Simulation summary

[MS-PBEl] AuHf₄S₈ [F4̄3m, cubic]: calculated band gap = 0.00 eV
[HSE06] SrPo [Fm3̄m, cubic]: calculated band gap = 2.25 eV
[HSE06] Ga₅CoRh₄(1 1 0) surface [P4/mmm, tetragonal], 6.3-Å-thick slab: calculated band gap = 0.00 eV
[PBEsol] VTlCs₂Se₄(1 0 0) surface [I4̄2m, tetragonal], 8.4-Å-thick slab: calculated band gap = 1.54 eV
[HSE06] CoGeTe [Pbca] (remark: doubtful: the k-points may have missed a band edge, or a crossing of bands): calculated band gap = 0.87 eV [observed: band gap 0.6 eV (orthorhombic, approximate)]
[HISS] RuLaBa₂S₅O [I4mm, tetragonal] (remark: not the ground state; doubtful): calculated band gap = 0.73 eV
[rMS-RPBEl] Mg₂BaLi₂Si₂(101̄0) surface [R3̄m, rhombohedral], 5.2-Å-thick slab: calculated band gap = 0.00 eV
[HSE06] Ag₅MgSr(1 0 0) surface [I4̄m2, tetragonal], 10.8-Å-thick slab: calculated band gap = 0.00 eV
[r²SCAN] CuAu₅ [Cmmm, orthorhombic]: calculated band gap = 0.00 eV
[r²SCAN] AgYSrSTe₂(0 1 0) surface [Cmcm, orthorhombic], 7.1-Å-thick slab: calculated band gap = 1.52 eV
[QSGW] Ti₂PbSnO₆ [I4mm, tetragonal]: calculated band gap = 3.50 eV
[r²SCAN] BeS [P4₂/mnm, tetragonal]: calculated band gap = 3.76 eV [observed: BeS (F-43m): band gap 5.5 eV]
[HSEsol] Cu₂Pd₃(1 1 0) surface [P4/mmm, tetragonal], 7.7-Å-thick slab: calculated band gap = 0.00 eV
[HSE06] Pd₂Pt₃Fe₅(1 0 1) surface [P4/mmm, tetragonal], 10.6-Å-thick slab: calculated band gap = 0.00 eV
[HSE06] Au₂Yb(1 1 0) surface [I4/mmm, tetragonal], 10.3-Å-thick slab: calculated band gap = 0.00 eV
[HSE06] KAs(0 0 1) surface [P2₁2₁2₁, orthorhombic], 11.5-Å-thick slab: calculated band gap = 1.33 eV
[HISS] Sc2S3 [Fddd], (010) surface, 5.1 Å film: calculated band gap = 3.21 eV [observed: bulk Sc2S3 (Fddd): band gap 2.53 eV (powder, diffuse reflection spectroscopy)]
[HSE06+D3(BJ)] Bi2In2Sb2Te9 [Cm]: calculated band gap = 0.36 eV
[HSE12s] ZnYMgCa(1 1 0) surface [P4mm, tetragonal], 12.6-Å-thick slab: calculated band gap = 0.00 eV
[HISS] Sn₂Pt₃(0 0 1) surface [Pnma, orthorhombic], 8.8-Å-thick slab: calculated band gap = 0.00 eV
[HSE06] CuAg₄ [C2/m, monoclinic]: calculated band gap = 0.00 eV
[HISS] ordered Cd₀.₇₅Zn₀.₂₅Se₀.₇₅Te₀.₂₅(0 1 0) surface [Cm, monoclinic], 6.4-Å-thick slab: calculated band gap = 2.94 eV
[HISS] AuCuIn, (001) film, about 14 Å thick (on the ordered crystal's own axes), with Sn for the outermost In: calculated band gap = 0.00 eV
[PBEsol] Au5BiS4 [P-1], (100) surface, 4.0 Å film: calculated band gap = 0.00 eV
[r²SCAN] BiInSe₂ [Cm, monoclinic]: calculated band gap = 0.75 eV
[HSE06] ordered K₀.₅Li₀.₅CuCl₂(0 1 0) surface [I222, orthorhombic], 11.0-Å-thick slab: calculated band gap = 4.10 eV
[HSE06] In₅AgNi₂Pd₂(112̄0) surface [P3m1, trigonal], 6.6-Å-thick slab: calculated band gap = 0.00 eV
[PBEsol] MoNiO₄(1 1 0) surface [Cmcm, orthorhombic], 4.7-Å-thick slab: calculated band gap = 0.16 eV [observed: bulk MoNiO4 (C2/m): optical gap 2.81 eV (powder, UV-Vis diffuse reflectance)]
[HSE03] Ca3PdCu, (010) film, about 8 Å thick (on the ordered crystal's own axes): calculated band gap = 0.00 eV
[TM] Al₂ZnPtY [I4mm, tetragonal]: calculated band gap = 0.00 eV
[N12-SX] beta-SrCN₂(112̄0) surface, 3.9-Å-thick slab: calculated band gap = 4.02 eV
[LDA] Pb₃Mg₂Se₃S₂ [Imm2, orthorhombic]: calculated band gap = 0.67 eV